Simulation summary

orthorhombic dimolybdenum carbide (Mo2C) (space group Pnnm, orthorhombic), (110) slab, 10.4 Å slab by HISS (remark: doubtful: it includes the strain energy of another functional's geometry) => surface formation energy 3.0 J m-2
manganese disulfide (MnS2), two-dimensional crystal by HSE06 => electron affinity (EA) 5.3 eV
LaRhNiP2 (space group Cmme), Co substituting for Ni, 1 in 6 by TM => electronic DOS in a window of about ±0.4 eV centered on the Fermi energy 0.467 states/eV per atom
tetragonal CuPd2Zr (space group I4/mmm, tetragonal), (100) slab, 5.9 Å slab by PBEsol => WF 4.3 eV
orthorhombic ordered PbS0.4Se0.6 (space group Immm, orthorhombic) by PET-OMat-S (machine-learned potential) => ΔE_f -0.6 eV per atom
Sc2TiAs3 (space group I4/mmm) by r2SCAN+rVV10 (remark: doubtful: it includes the strain energy of another functional's geometry) => ΔE_f -1.4 eV per atom
HfCrAl6 (space group P4/mmm), neutral Cr vacancy, 32-atom cell by PBEsol+DMFT => highest long-lived on-site d-electron moment in the paramagnetic (PM) phase 2.144 μB, maximum equal-time d-shell moment 2.743 μB
L12 MnNi3, molybdenum substituting for nickel, 8.33% Mo doping by PBEsol (remark: doubtful) => total spin moment per cell 15.89 μB, largest atomic spin magnetic moment 2.887 μB
Ti2Al5 (space group C2/m), (100) surface, 17.0 Å film by r2SCAN => WF 3.7 eV
monoclinic Ag2Au5Pd2 (space group C2/m, monoclinic), (001) slab, 8.1 Å slab by PET-OMAD-S (machine-learned potential) => surface formation energy 1.3 J m-2
orthorhombic B4Ca2Ir5 (space group Fmmm, orthorhombic), neutral iridium vacancy (site 1 of 3), 44-atom supercell by r2SCAN => electronic DOS in a window of about ±0.4 eV centered on the Fermi energy 0.203 states/eV per atom
monoclinic ordered W0.8Mo0.2Si2 (space group C2/m, monoclinic) by HSE06 => theoretical E_gap 0.0 eV
NbRuCu (space group I4mm) by r2SCAN => ΔE_f -0.1 eV per atom
tetragonal mercury selenide (HgSe) (space group P42/mnm, tetragonal), indium substituting for mercury, substitution level 1/16 by PET-OMat-S (machine-learned potential) => substitution energy -0.9 eV
orthorhombic magnesium orthosilicate (Mg2SiO4) (space group Cmc21, orthorhombic), arsenic substituting for silicon, substitution level 1/6 by MVS => total spin moment per cell 1 μB, largest atomic spin magnetic moment 0.310 μB
cubic K3Bi (space group Fm-3m), neutral Cu interstitial, 32-atom cell by r2SCAN+rVV10 (remark: doubtful: the moment doesn't fit the electron count, so bands are partly filled on this k-mesh) => total spin moment per cell 0.500 μB, largest atomic spin magnetic moment 0.039 μB
hexagonal CaGaNi2 (space group P63/mmc, hexagonal), neutral nickel-on-gallium antisite, 32-atom simulation cell, with respect to the elemental phases by WC (remark: doubtful: it includes the strain energy of another functional's geometry) => formation energy E_f 1.2 eV
triclinic AlCu4In3Se8 (space group P1, triclinic) by HSE06 => theoretical maximum gap around the Fermi energy 1.130 eV, theoretical ε(lowest unoccupied) − ε(highest occupied) 1.130 eV; vs experimental value: CuIn0.75Al0.25Se2 (alloy, I-42d): band gap 1.2 eV (film, optical transmission)
tetragonal HfRuSc4 (space group P4/mmm, tetragonal), (110) slab, 9.0 Å slab by MS-B86bl => WF 3.3 eV
cubic AuY2Zn (space group Fm-3m, cubic) by LDA (remark: doubtful) => average band velocity magnitude at E_F 3.987 10⁵ m/s
CuInSn (space group P4/nmm), (100) surface, 11.2 Å film by N12 => surface formation energy 0.6 J m-2
cubic MgS2 (space group Pa-3, cubic), (001) slab, 9.1 Å slab by PBEsol => electron affinity (EA) 3.3 eV
orthorhombic NbRuTiW (space group Pmmm, orthorhombic), neutral ruthenium-on-tungsten antisite, 32-atom simulation cell, with respect to the elemental phases by LDA (remark: doubtful: it includes the strain energy of another functional's geometry) => formation energy E_f -0.9 eV
cubic HfIr2Zn (space group Fm-3m, cubic), gallium substituting for zinc, substitution level 1/8 by HSE06 (remark: doubtful) => substitution energy -0.1 eV
tetragonal AgCl7Cs2 (space group I4/mmm, tetragonal), (010) slab, 15.1 Å slab by PBEsol+D3(BJ) => valence band maximum below the vacuum level 6.6 eV
4Hc-tantalum diselenide, germanium substituting for selenium (site 2 of 4), 4.17% Ge doping by r2SCAN+rVV10 => electronic DOS in a window of about ±0.4 eV centered on the Fermi energy 0.628 states/eV per atom
cubic GaMn2W (space group Fm-3m, cubic) by LDA => total magnetic moment per atom 0.2 μ_B/atom
tetragonal Cd2HgSTe2 (space group I-4m2, tetragonal) by Stillinger-Weber (force field) => bulk modulus B_0 47 GPa
InAl2As3 (space group Cc), Ti substituting for Al (site 1 of 2), 1 in 12 by r2SCAN0 => theoretical ε(lowest unoccupied) − ε(highest occupied) 2.854 eV, total spin moment per cell 1 μB, largest atomic spin magnetic moment 0.901 μB
Ca4Mg3H14 (space group P-62m), neutral Ca-on-Mg antisite, 63-atom cell, from the pure elements by PBEsol => formation energy E_f -0.4 eV
trigonal Cl6CoTc (space group P-31m, trigonal), neutral chlorine vacancy, 24-atom simulation cell, with respect to the elemental phases by HSE06 (remark: doubtful: it includes the strain energy of another functional's geometry) => formation energy E_f 3.3 eV
monoclinic Hf2NbS8Zr (space group Pm, monoclinic), neutral sulfur vacancy (site 1 of 8), 24-atom simulation cell, with respect to the elemental phases by HSE06+D3(BJ) (remark: doubtful: it includes the strain energy of another functional's geometry) => formation energy E_f 3.8 eV